Compound	Space group	System	observed	Method	Remark	Volume per atom [Å³ per atom]
Ta2AlCo5	C222	-1.2% uniaxial strain along [100]	-	MACE-MPA-0 (machine-learned potential)	-	12.6
SrGeAs2O8	C2/m	-	-	CAM-B3LYP	-	13.3
Mn2AlGe (manganese aluminum germanide)	I4mm	-1% strain applied along the [110] axis	-	r²SCAN	-	13.2
AuZn5	P-62m	at 10 GPa	-	r²SCAN	-	13.5
KLiCdS2 (potassium lithium cadmium sulfide)	I-4m2	-	-	PBEsol	-	22.5
CaIrGe3 (calcium iridium germanide)	I4mm	-	-	r2SCAN+SOC	-	19.5
Li5H4F	R-3m	-	-	HSE06	-	8.0
Ag-Cu-Al compound Ag2Cu3Al2	C2/m	-3% strain applied along the [001] axis	-	r2SCAN+SOC	-	13.9
MgCd2HgSe4 (magnesium cadmium mercury selenide)	P3m1	-	-	PBEsol	-	27.8
Zr2TiSnS6Se2	Cm	-	-	HSE06+D3(BJ)	-	21.5
InSCl	P3m1	-	-	CHGNet 0.3.0+D3(BJ) (machine-learned potential)	doubtful: it relaxed to a cell whose proportions differ from the given one's by over 8%	27.6
Ir-Cd compound IrCd2	Fm-3m	-	-	MS0	-	20.8
N2H8AtCl	F-43m	-	-	rVV10	-	12.0
In2As2STe5	R3m	-	-	r2SCAN+rVV10	-	28.2
Sr3TiAl2O9 (strontium titanium aluminum oxide)	P-3m1	-	-	MACE-MPA-0 (machine-learned potential)	-	11.7
calcite-type magnesium carbonate	-	-3% strain applied along the [1-100] axis	unstrained MgCO3 (R-3c): volume = 9.32 Å³/atom (diffraction)	r²SCAN	-	9.1